First-principles data

CoNiSi4 [P4/mmm] was studied in DFT-PBE, where its D_calc equals 4.898 g/cm^3, its mean nearest-neighbour (NN) spacing equals 2.322 angstrom, its mean Ni–neighbor distance (8 nearest neighbors) equals 2.344 angstrom and its mean Co–neighbor distance (8 nearest neighbors) equals 2.317 angstrom.
Within DFT (r2SCAN), M'-yttrium tantalate is found to have a D_calc of 7.506 g/cm^3, a mean nearest-neighbour (NN) spacing of 1.979 angstrom, a cell length a of 5.121 angstrom, a cell parameter along the b axis of 5.466 angstrom, a length of lattice vector c of 5.311 angstrom and a conventional-cell β of 96.45 degrees. Experiment gives YTaO4 (P2/c) a = 5.109, c = 5.296 Å (powder, synchrotron X-ray diffraction, on the paper's own axes). Experiment gives YTaO4 (M' monoclinic, P2/c) a density of 7.55 g/cm³ (lightly doped phosphor).
L12 PtAu3 was studied in DFT-PBEsol, where its D_calc equals 19.88 g/cm^3, its mean nearest-neighbour (NN) spacing equals 2.852 angstrom, its cell length a equals 4.034 angstrom, its mean Pt–neighbor distance (12 nearest neighbors) equals 2.852 angstrom and its mean Au–neighbor distance (12 nearest neighbors) equals 2.852 angstrom.
Within DFT-PBEsol, ordered AlAs0.75P0.25 [P-43m] is found to have a D_calc of 3.389 g/cm^3, a mean nearest-neighbour (NN) spacing of 2.415 angstrom, a cell length a of 5.627 angstrom, a mean As–neighbor distance (4 nearest neighbors) of 2.451 angstrom and a mean P–neighbor distance (4 nearest neighbors) of 2.393 angstrom.
HfIn2N3 [Immm] was studied in DFT-PBEsol, where its D_calc equals 9.606 g/cm^3, its mean nearest-neighbour (NN) spacing equals 2.269 angstrom, its cell length a equals 3.301 angstrom, its cell parameter along the b axis equals 4.608 angstrom, its length of lattice vector c equals 10.23 angstrom and its mean Hf–neighbor distance (6 nearest neighbors) equals 2.253 angstrom.
ScTiN2 [P4/mmm] was studied in DFT-PBEsol, where its D_calc equals 4.941 g/cm^3, its mean nearest-neighbour (NN) spacing equals 2.158 angstrom, its mean Ti–neighbor distance (6 nearest neighbors) equals 2.165 angstrom and its mean Sc–neighbor distance (6 nearest neighbors) equals 2.165 angstrom.
Within DFT-PBE, Ga2PN [P-4m2] is found to have a D_calc of 4.794 g/cm^3, a mean nearest-neighbour (NN) spacing of 2.128 angstrom, a mean P–neighbor distance (4 nearest neighbors) of 2.307 angstrom and a mean N–neighbor distance (4 nearest neighbors) of 2.068 angstrom.
Within DFT-PBE, ordered In0.5GaAl0.5O3 [R3] is found to have a D_calc of 5.961 g/cm^3, a mean nearest-neighbour (NN) spacing of 1.956 angstrom, a cell length a of 5.132 angstrom, a length of lattice vector c of 13.82 angstrom, a mean In–neighbor distance (6 nearest neighbors) of 2.198 angstrom and a mean Ga–neighbor distance (6 nearest neighbors) of 2.050 angstrom.
Within DFT-PBEsol, SrEuSi3Ge [Imm2] is found to have a D_calc of 5.098 g/cm^3, a mean nearest-neighbour (NN) spacing of 2.601 angstrom, a cell length a of 4.286 angstrom, a cell parameter along the b axis of 4.382 angstrom, a length of lattice vector c of 13.75 angstrom and a mean Ge–neighbor distance (3 nearest neighbors) of 2.417 angstrom.
La2Ag4MgIn [P4/mmm] was studied in DFT (r2SCAN), where its D_calc equals 7.486 g/cm^3, its mean nearest-neighbour (NN) spacing equals 3.118 angstrom, its mean In–neighbor distance (8 nearest neighbors) equals 3.143 angstrom and its mean Mg–neighbor distance (8 nearest neighbors) equals 3.110 angstrom.
Within DFT-PBEsol, ordered SnS0.25Se0.5Te0.25 [Pmmm] is found to have a D_calc of 6.153 g/cm^3, a mean nearest-neighbour (NN) spacing of 2.936 angstrom, a cell length a of 4.217 angstrom, a cell parameter along the b axis of 6.023 angstrom, a length of lattice vector c of 8.420 angstrom and a mean Sn–neighbor distance (6 nearest neighbors) of 2.992 angstrom.
HfGeO4 [F222] was studied in DFT-PBE, where its D_calc equals 6.913 g/cm^3, its mean nearest-neighbour (NN) spacing equals 1.950 angstrom and its mean Hf–neighbor distance (6 nearest neighbors) equals 2.070 angstrom.
BaCaPt3O8 [R3m] was studied in DFT (LDA), where its D_calc equals 8.159 g/cm^3, its length of lattice vector c equals 15.70 angstrom, its mean Ca–neighbor distance (6 nearest neighbors) equals 2.380 angstrom and its mean Ba–neighbor distance (6 nearest neighbors) equals 2.533 angstrom.
Within DFT-PBE, ZnCd5S6 [P31m] is found to have a D_calc of 4.535 g/cm^3, a mean nearest-neighbour (NN) spacing of 2.481 angstrom, a cell length a of 7.168 angstrom, a length of lattice vector c of 6.745 angstrom, a mean Cd–neighbor distance (4 nearest neighbors) of 2.567 angstrom and a mean Zn–neighbor distance (4 nearest neighbors) of 2.377 angstrom.
Within DFT-PBE, Ge3CSi12 [R3] is found to have a D_calc of 3.328 g/cm^3, a mean nearest-neighbour (NN) spacing of 2.247 angstrom, a cell length a of 9.245 angstrom, a length of lattice vector c of 11.46 angstrom, a mean Ge–neighbor distance (4 nearest neighbors) of 2.413 angstrom and a mean C–neighbor distance (4 nearest neighbors) of 2.013 angstrom.
Within DFT-PBEsol, Cs4F2ICl [P4/m] is found to have a D_calc of 4.349 g/cm^3, a mean nearest-neighbour (NN) spacing of 3.050 angstrom, a cell length a of 8.322 angstrom, a length of lattice vector c of 4.035 angstrom, a mean I–neighbor distance (14 nearest neighbors) of 3.949 angstrom and a mean Cl–neighbor distance (14 nearest neighbors) of 3.805 angstrom.
Within DFT-PBEsol, TaWN2 [P-6] is found to have a D_calc of 14.75 g/cm^3, a mean nearest-neighbour (NN) spacing of 2.055 angstrom, a cell length a of 5.153 angstrom, a length of lattice vector c of 5.769 angstrom and a mean W–neighbor distance (3 nearest neighbors) of 2.051 angstrom.
Within DFT-PBE, ordered Al0.5Ga0.5P0.5As0.5 [I212121] is found to have a D_calc of 3.788 g/cm^3, a mean nearest-neighbour (NN) spacing of 2.417 angstrom, a cell length a of 5.619 angstrom, a cell parameter along the b axis of 5.619 angstrom, a length of lattice vector c of 11.25 angstrom and a mean Al–neighbor distance (4 nearest neighbors) of 2.430 angstrom.
In4AlGaSb6 [Pm] was studied in DFT (r2SCAN), where its D_calc equals 5.376 g/cm^3, its mean nearest-neighbour (NN) spacing equals 2.741 angstrom, its cell length a equals 7.868 angstrom, its cell parameter along the b axis equals 4.542 angstrom, its length of lattice vector c equals 11.12 angstrom and its conventional-cell β equals 90.06 degrees.
Within DFT-PBE, InGa2Al2AsP4 [Cm] is found to have a D_calc of 3.761 g/cm^3, a mean nearest-neighbour (NN) spacing of 2.406 angstrom, a cell length a of 13.21 angstrom, a cell parameter along the b axis of 3.984 angstrom, a length of lattice vector c of 9.762 angstrom and a conventional-cell β of 119.3 degrees.
GaAl2As2P [Cm] was studied in DFT-PBE, where its D_calc equals 3.724 g/cm^3, its mean nearest-neighbour (NN) spacing equals 2.420 angstrom, its cell length a equals 13.27 angstrom, its cell parameter along the b axis equals 4.002 angstrom, its length of lattice vector c equals 5.654 angstrom and its conventional-cell β equals 115.2 degrees.
Within DFT-PBE, vacancy-ordered double perovskite potassium hexachlorohafnate is found to have a D_calc of 2.907 g/cm^3, a mean nearest-neighbour (NN) spacing of 2.721 angstrom, a cell length a of 10.24 angstrom and a mean K–neighbor distance (12 nearest neighbors) of 3.620 angstrom. In experiments on it, a = 10.036 Å (K2PtCl6 type).
Within DFT-PBEsol, ordered In0.5Ga0.25Al0.25Sb0.75As0.25 [Pmm2] is found to have a D_calc of 5.281 g/cm^3, a mean nearest-neighbour (NN) spacing of 2.628 angstrom, a cell length a of 4.399 angstrom, a cell parameter along the b axis of 8.837 angstrom, a length of lattice vector c of 6.200 angstrom and a mean Sb–neighbor distance (4 nearest neighbors) of 2.733 angstrom.
ordered Mg0.75Zn0.25S0.25Se0.25Te0.5 [Pm] was studied in DFT-PBEsol, where its D_calc equals 3.827 g/cm^3, its mean nearest-neighbour (NN) spacing equals 2.526 angstrom, its cell length a equals 6.979 angstrom, its cell parameter along the b axis equals 4.239 angstrom, its length of lattice vector c equals 7.401 angstrom and its conventional-cell β equals 90.74 degrees.
Within DFT-PBE, ordered In0.6Al0.4P0.6As0.4 [Cm] is found to have a D_calc of 4.234 g/cm^3, a mean nearest-neighbour (NN) spacing of 2.462 angstrom, a cell length a of 13.73 angstrom, a cell parameter along the b axis of 4.141 angstrom, a length of lattice vector c of 10.17 angstrom and a conventional-cell β of 119.6 degrees.
LaYLuScO6 [R3] was studied in DFT (r2SCAN), where its D_calc equals 5.680 g/cm^3, its mean nearest-neighbour (NN) spacing equals 2.176 angstrom, its cell length a equals 5.679 angstrom, its length of lattice vector c equals 17.07 angstrom, its mean Y–neighbor distance (6 nearest neighbors) equals 2.289 angstrom and its mean La–neighbor distance (6 nearest neighbors) equals 2.448 angstrom.
ScMgAlO4 [Imma] was studied in DFT (LDA), where its D_calc equals 3.648 g/cm^3, its mean nearest-neighbour (NN) spacing equals 1.946 angstrom, its cell length a equals 5.809 angstrom, its cell parameter along the b axis equals 6.004 angstrom, its length of lattice vector c equals 8.364 angstrom and its mean Mg–neighbor distance (4 nearest neighbors) equals 1.976 angstrom.
Ta3Al2SiC5 [P1] was studied in DFT-PBEsol, where its D_calc equals 9.427 g/cm^3, its mean nearest-neighbour (NN) spacing equals 2.051 angstrom, its cell length a equals 5.248 angstrom, its cell parameter along the b axis equals 5.267 angstrom, its length of lattice vector c equals 5.295 angstrom and its mean Si–neighbor distance (3 nearest neighbors) equals 1.992 angstrom.
Within DFT-PBEsol, Ba3Zr2SnO9 [P-3m1] is found to have a D_calc of 6.597 g/cm^3, a mean nearest-neighbour (NN) spacing of 2.248 angstrom, a cell length a of 5.881 angstrom, a length of lattice vector c of 7.202 angstrom, a mean Sn–neighbor distance (6 nearest neighbors) of 2.069 angstrom and a mean Zr–neighbor distance (6 nearest neighbors) of 2.084 angstrom.
Ta4Co8AlAg3 [I4/mmm] was studied in DFT-PBE, where its D_calc equals 11.85 g/cm^3, its mean nearest-neighbour (NN) spacing equals 2.540 angstrom, its cell length a equals 8.163 angstrom, its length of lattice vector c equals 6.500 angstrom, its mean Ag–neighbor distance (12 nearest neighbors) equals 2.721 angstrom and its mean Al–neighbor distance (12 nearest neighbors) equals 2.645 angstrom.
BaCdOSe [Pm] was studied in DFT-PBE, where its D_calc equals 5.725 g/cm^3, its mean nearest-neighbour (NN) spacing equals 2.443 angstrom, its cell length a equals 7.191 angstrom, its cell parameter along the b axis equals 3.922 angstrom, its length of lattice vector c equals 14.25 angstrom and its conventional-cell β equals 95.56 degrees.
Within DFT-PBE, ordered Sc0.25Al0.5In0.25N [Cm] is found to have a D_calc of 5.333 g/cm^3, a mean nearest-neighbour (NN) spacing of 2.100 angstrom, a cell length a of 10.19 angstrom, a cell parameter along the b axis of 3.084 angstrom, a length of lattice vector c of 5.431 angstrom and a conventional-cell β of 99.96 degrees.